Simulation summary

According to PBEsol, Ag2SbAsSe2 (Pmn21) has a volume per atom of 26.7 Å³/atom.
According to r2SCAN, a neutral H interstitial in La4RhO7 (C2/m) (36-atom cell) has a D(E) averaged from about 0.4 eV below to about 0.4 eV above E_F of 0.177 states/eV per atom.
According to LDA, Ba4Rh2AgAuN2 (I4/mmm, tetragonal) has an E_form of -0.65 eV per atom.
According to r2SCAN, In substituting for Au (In_Au) in Pd9Au2Ag (P4/mmm, tetragonal) (12.5% In substitution) has a lattice constant a of 3.964 Å, a unit-cell parameter c of 11.86 Å, an average distance from the dopant site to its 12 nearest neighbors of 2.801 Å and a relative change in volume per atom of 0.159 %.
At the PET-OMat-S (machine-learned potential) level, Mg3CdHf4Bi4 (Amm2) shows an isotropic shear modulus μ (Hill approximation) of 23.15 GPa, a Young's modulus (Voigt–Reuss–Hill average) of 61.55 GPa, a maximum zone-centre vibrational frequency of the computational cell of 222.9 cm⁻¹, an E_mix (ref. MgHfBi and CdHfBi, both I4/mmm) of 1.036 meV per atom, a Poisson's ratio from the Hill-averaged bulk and shear moduli of 0.329 and a v_L (polycrystal) of 3.079 km s⁻¹.
At the HSE06 level, SmVO4 (I41/a) shows a D(E) averaged from about 0.4 eV below to about 0.4 eV above E_F of 0.393 states/eV per atom, a spin polarisation in the vicinity of the Fermi level of 100 % and a largest single-site spin moment (m_max) of 4.951 μB.
At the HSE06 level, Mg2HfGa5 (C2/m, monoclinic) (remark: doubtful) shows a D(E) averaged from about 0.4 eV below to about 0.4 eV above E_F of 0.308 states/eV per atom.
At the PET-OMAD-S (machine-learned potential) level, Sb substituting for Mo (site 2 of 2) in WTiMo2S8 (Pmm2) (1 in 4) (remark: doubtful: it includes the strain energy of another functional's geometry) shows a ΔE_sub of 4.12 eV.
At the PBEsol+SOC level, the (110) facet of MnRhSb (F-43m, cubic) (film 4.2 angstroms in thickness) shows a D(E) averaged from about 0.2 eV below to about 0.2 eV above E_F of 0.706 states/eV per atom, a largest single-site spin moment (m_max) of 3.896 μB and a magnitude of the largest atomic orbital magnetic moment of 0.021 μB.
According to HSE06, the (0001) facet of Mg4Zn3 (P63/m, hexagonal) (film 11.5 angstroms in thickness) has an E_vac − E_F of 3.89 eV.
According to r2SCAN, Pt substituting for Mo (Pt_Mo) in MoAl5 (R-3c, rhombohedral) (1 out of 8) has a ΔE_sub of 0.37 eV.
At the PBEsol level, InBiS2 (P21/m, monoclinic) shows a calculated bandgap energy of 0.00 eV.
According to PBEsol, MoB (I41/amd, tetragonal) has an E_form of -0.57 eV per atom. Measurements on it find a formation enthalpy of -103.9 kJ/mol (powder, 298 K).
At the PET-OMat-S (machine-learned potential) level, CsAcTe2 (R-3m, rhombohedral) shows an isotropic shear modulus μ (Hill approximation) of 12.76 GPa, a Young's modulus (Voigt–Reuss–Hill average) of 32.07 GPa, a c11 of 40.67 GPa, a c12 of 12.72 GPa, a c13 of 13.75 GPa and a c33 of 35.75 GPa.
According to HISS, Sc substituting for Te (Sc_Te) in a sheet of Te2As2Se (1 out of 24) has a net spin magnetisation per cell of 1 μB and a largest single-site spin moment (m_max) of 0.181 μB.
According to r2SCAN, the (110) facet of Rh3Cu4 (I4/mmm, tetragonal) (film 7.5 angstroms in thickness) has an E_vac − E_F of 4.90 eV.
At the r2SCAN level, the (001) facet of Hf2WTiO8 (Immm, orthorhombic) (film 10.1 angstroms in thickness) (remark: doubtful) shows a spin polarisation in the vicinity of the Fermi level of 99.99 % and a largest single-site spin moment (m_max) of 1.279 μB.
At the HSE06 level, Tl substituting for Ge in Cd2GeAs4 (Pnma) (1 in 4) (remark: doubtful) shows a calculated HOMO-LUMO gap of 0.000 eV.
According to HSE06, the neutral Ta self-interstitial (Ta_i) in TaNbSi3C5 (P3m1, trigonal) (40-atom simulation cell, with respect to the elemental phases) (remark: doubtful: it includes the strain energy of another functional's geometry) has a defect formation energy of 4.17 eV.
At the PBEsol level, Rh substituting for vanadium (Rh_V) in B-V2O5 (C2/c, monoclinic) (12.5% Rh substitution) shows a calculated largest E_g near the Fermi energy of 0.761 eV and a calculated HOMO-LUMO gap of 0.070 eV. In experiments on undoped V2O5 (Pmmn), the band gap is 2.23 eV.
At the r2SCAN level, the (110) facet of W2Mo (I4/mmm, tetragonal) (film 11.1 angstroms in thickness) shows a mean nearest-neighbour distance of 2.675 Å, a z_max − z_min of the slab's atomic positions of 8.827 Å and a minimum interatomic distance of 2.655 Å.
According to r2SCAN, the (001) facet of Co2Pt2Cu3 (C2/m, monoclinic) (film 11.9 angstroms in thickness) has an E_vac − E_F of 4.43 eV.
According to HSE06, a neutral Au vacancy (V_Au) in YAuO2 (R-3m, rhombohedral) (28-atom simulation cell) has a calculated largest E_g near the Fermi energy of 3.808 eV, a calculated HOMO-LUMO gap of 0.000 eV, a net spin magnetisation per cell of 1 μB and a largest single-site spin moment (m_max) of 0.138 μB.
According to HSEsol, Ge substituting for Al (Ge_Al) in B20 PdAl (1 out of 16) has a D(E) averaged from about 0.4 eV below to about 0.4 eV above E_F of 0.176 states/eV per atom.